First-principles data

Formula  Space group  Case  Theory  Remark  Result  measured
FePd3Co2  Pmm2, no. 25  uniaxially strained by -0.5% along [001]  AM05  -  density of states within about 0.2 eV of the Fermi level 1.004 states/eV per atom; spin polarisation near the Fermi level -72.86 %; largest spin moment on one atom 2.934 μB  -
Sr3AsClBr2  P4/mmm, no. 123  biaxial ε_∥ = +0.5%, (001) plane  DFT (r2SCAN)  -  volume 34.4 Å³/atom  -
Cd2Sn2SeTe3  I4/mmm, no. 139  at the lattice parameters of Sn2Ge2SeTe3  DFT (r2SCAN)  -  mean distance to the nearest neighbour 3.001 Å; mean distance from the Cd site to its 6 nearest neighbours 3.052 Å  -
CdYCsCl6  P312, no. 149  -  DFT (PBEsol)  -  elastic constant C33 14.47 GPa; elastic constant C44 5.91 GPa; Poisson's ratio (Hill average) 0.342; longitudinal speed of sound in a polycrystal 2.730 km/s; transverse speed of sound in a polycrystal 1.337 km/s; elastic Debye temperature 137.7 K  -
CoMgO2  P4/mmm, no. 123  -  rev-vdW-DF2  not the ground state  net moment 0.54 μB/atom  -
C4H4Cl2  P-1, no. 2  at 4.5 GPa  TASK  doubtful  hole mass (harmonic mean over directions) 2.204 m_e  -
Bi3Pd3Ba2  Immm, no. 71  -  hybrid DFT (HSE06)  -  volume 28.6 Å³/atom  -
kesterite ZnCu2SiS4  -  at the lattice parameters of Cu2ZnGeS4  HSE12s  -  elastic constant C13 51.77 GPa; elastic constant C33 99.91 GPa; elastic constant C44 47.92 GPa; Poisson's ratio (Hill average) 0.272; longitudinal speed of sound in a polycrystal 5.431 km/s; transverse speed of sound in a polycrystal 3.039 km/s  -
Bi2ZnMgPd8Mn4  C2/m, no. 12  -  hybrid DFT (HSE06)  -  volume 16.7 Å³/atom  -
Au2CdSiSe2Te2  Fmm2  -  r²SCAN50  -  volume 27.2 Å³/atom  -
ScCsS2  P63/mmc, no. 194  -  MACE-MPA-0 (machine-learned potential)  -  volume 26.2 Å³/atom  -
CsCl-type AlRu  -  under biaxial strain of +1.6% in the (110) plane, other dimensions fixed  DFT (r2SCAN)  -  mean distance to the nearest neighbour 2.597 Å; shortest distance from Ru to its first shell of neighbours 2.597 Å; longest distance from Ru to its first shell of neighbours 2.624 Å  -
NiPtFe4  P6/mmm, no. 191  biaxial ε_∥ = -2%, (0001) plane  DFT (PBEsol)  -  volume 11.1 Å³/atom  -
Te2Se  P63mc, no. 186  initial space group Cmc21  mTASK  -  calculated band gap 0.95 eV  -
ScPtAuCu  Pmmm  +1.5% biaxial strain in the (001) plane  DFT-LDA  -  density of states within about 0.2 eV of the Fermi level 0.675 states/eV per atom; mean Fermi velocity 3.792 10⁵ m/s  -
wurtzite-stannite Cu2MgSiSe4  -  under biaxial strain of +4.5% in the (010) plane, other dimensions fixed  DFT (PBEsol)  -  mean electron mass 0.09 m_e  -
MgPbSSe  R3m  -  PET-OMat-S (machine-learned potential)  -  volume 23.8 Å³/atom  -
Sc6AlGaO2  Fmmm  -0.5% uniaxial strain along [010]  r²SCAN-L  -  density of states within about 0.2 eV of the Fermi level 0.554 states/eV per atom  -
rutile-type SiO2  -  -  B3PW91  -  calculated band gap 7.53 eV  optical gap 8.75 eV (single crystal, 290 K, optical absorption threshold)
N  P63/mmc, no. 194  -  rev-vdW-DF2  -  mean electron mass 1.81 m_e  -
B1 ZnO  -  uniaxially strained by +0.75% along [001]  hybrid DFT (HSE06)  -  calculated smallest direct gap 3.862 eV; energy relative to the unstrained cell 0.215 meV/atom; uniaxial stress, positive in tension 1.019 GPa  unstrained ZnO (P63mc): band gap 3.3 eV (298 K)
MoMnAs  P4/nmm  -3% uniaxial strain along [100]  DFT (r2SCAN)  -  net moment 0.00 μB/atom  -
NbP2  C2/m, no. 12  biaxial ε_∥ = -3%, (010) plane  DFT (PBEsol)  -  volume 15.0 Å³/atom  -
Rh2Ta  Immm, no. 71  -  LAK  doubtful: it includes the strain energy of another functional's geometry  energy of formation -0.42 eV/atom  -